DFT results

Within SG4, tetragonal LuScZnIn (I4/mmm) ((110) biaxial strain, ε$_{∥}$ = +3%, ε$_{⊥}$ = 0) is found to have a density of states within about 0.2 eV of the Fermi energy of 0.740 states/eV per atom, a strain energy of 16.83 meV atom⁻¹ and a mean in-plane stress (negative in compression) of 4.168 GPa. orthorhombic InAl$_{2}$P$_{2}$As (Imm2) was studied in PBE0-1/3, where its calculated lowest direct band-gap energy E$_{dir}$ equals 3.159 eV. monoclinic ordered PtAs$_{0.5}$P$_{1.5}$ (P2$_{1}$) was studied in HSE06 hybrid DFT, where its average volume per atom equals 15.9 Å³/atom. Within WC, Cu3Au-type MnPt$_{3}$ (biaxially strained by -1.6% in the (110) plane) is found to have a net magnetic moment μ of 1.06 Bohr magnetons per atom. Experimentally, MnPt3 (Pm-3m) has a net moment of 1.01 μB/atom (give or take 0.08, on a bulk sample). monoclinic LiCuGa$_{2}$SeS$_{3}$ (Cm) was studied in DFT (PBEsol), where its effective mass of electrons equals 0.18 m_0. Sc3BiSeTe5 (Cm) was studied in HSE06 hybrid DFT, where its calculated energy gap equals 1.28 eV. Within r²SCAN+D3(BJ)-ATM, cubic ordered Sr$_{0.25}$Ca$_{0.75}$O (Pm$\bar{3}$m) is found to have an average volume per atom of 14.6 Å³/atom. Cu3PSSe3 (Cm) was studied in DFT (PBEsol), where its average volume per atom equals 19.1 Å³/atom.